## platinum cobaltate (CoPtO₂) (R-3m, no. 166)
r2SCAN+U results
volume per atom: 10.3 A^3/atom

## cadmium hydroxyfluoride (Cd(OH)F) (P2₁2₁2₁, no. 19)
r2SCAN+rVV10 results
volume per atom: 11.3 A^3/atom

## MgFeGe₂ (Pbam, no. 55)
DFT-r2SCAN results
volume per atom: 15.7 A^3/atom

## TiVAl₂ (I4/mmm, no. 139)
DFT-r2SCAN results
volume per atom: 15.3 A^3/atom

## Zr₂SnO₅ (Pca2₁, no. 29)
DFT-HSE06 results
volume per atom: 12.9 A^3/atom

## Ti₁₉Ge₂S₃₆ (P-3m1, no. 164)
DFT-r2SCAN results
volume per atom: 19.7 A^3/atom

## CaFeTi(PO4)3 (R3c)
DFT-HSE06 results
volume per atom: 12.8 A^3/atom

## Cs₇BaPd₁₂S₁₆ (Cm, no. 8)
DFT-r2SCAN results
volume per atom: 26.4 A^3/atom

## LuGaF6 (R-3)
DFT-r2SCAN results
volume per atom: 14.5 A^3/atom

## Tm2SbTe3 (P-4m2)
r2SCAN+rVV10 results
volume per atom: 27.6 A^3/atom

## Ni₈Zn₃GeSi₁₂ (Imm2, no. 44)
DFT-r2SCAN results
volume per atom: 13.3 A^3/atom

## Ti₈O₁₅ (P-1, no. 2)
DFT-r2SCAN results
volume per atom: 10.5 A^3/atom
expt.: volume = 10.51 Å³/atom (diffraction)

## La₄ZnO₄TeSe₂ (I-4m2, no. 119)
DFT-r2SCAN results
volume per atom: 21.5 A^3/atom

## TiTa₂CO₂ (Pm, no. 6)
DFT-r2SCAN results
volume per atom: 11.3 A^3/atom

## La₅Ge₃ (P6₃/mcm, no. 193)
DFT-r2SCAN results
volume per atom: 30.7 A^3/atom

## lithium hexafluoroniobate (LiNbF₆) (R-3, no. 148)
optB86b-vdW results
volume per atom: 12.2 A^3/atom

## Cs₁₂Ag₅CuGeTa₅Te₅S₁₉ (P1, no. 1)
r2SCAN+rVV10 results
volume per atom: 33.4 A^3/atom

## LaIr₂Si₂ (P4/nmm, no. 129)
DFT-r2SCAN results
volume per atom: 17.6 A^3/atom
expt.: LaIr2Si2 (I4/mmm): volume = 17.18 Å³/atom (diffraction)

## CaYNiTaO₆ (Pc, no. 7)
r2SCAN+U results
volume per atom: 11.7 A^3/atom

## Sr₄As₂O (I4/mmm, no. 139)
r2SCAN+rVV10 results
volume per atom: 27.1 A^3/atom

## niobium digermanide (NbGe₂) (Fddd, no. 70)
DFT-r2SCAN results
volume per atom: 16.2 A^3/atom

## Sc₃AuZn₂N (Fd-3m, no. 227)
DFT-r2SCAN results
volume per atom: 15.8 A^3/atom

## LiAgZn₄Al₂O₈ (Pm, no. 6)
DFT-r2SCAN results
volume per atom: 11.6 A^3/atom

## CsHf₉In₂Bi₃ (P-3m1, no. 164)
r2SCAN+rVV10 results
volume per atom: 25.8 A^3/atom

## Ca₅Tb₄Ge₁₀ (Amm2, no. 38)
DFT-r2SCAN results
volume per atom: 23.4 A^3/atom

## AgAuSc₂O₄ (P-6m2, no. 187)
DFT-r2SCAN results
volume per atom: 13.8 A^3/atom

## Tb5Ag2Sb (Fmmm)
r2SCAN+rVV10 results
volume per atom: 26.4 A^3/atom

## Y₆NbO₁₂ (R-3, no. 148)
DFT-r2SCAN results
volume per atom: 13.5 A^3/atom

## ThNpO4 (Fd-3m)
DFT-r2SCAN results
volume per atom: 14.0 A^3/atom

## FeNiPt (Imm2, no. 44)
DFT-r2SCAN results
volume per atom: 12.8 A^3/atom

## Pt₇Ag₈Sn (R-3m, no. 166)
DFT-r2SCAN results
volume per atom: 16.4 A^3/atom

## Ca₂₇PdC₂₆Se₉ (P3m1, no. 156)
B3LYP results
volume per atom: 19.9 A^3/atom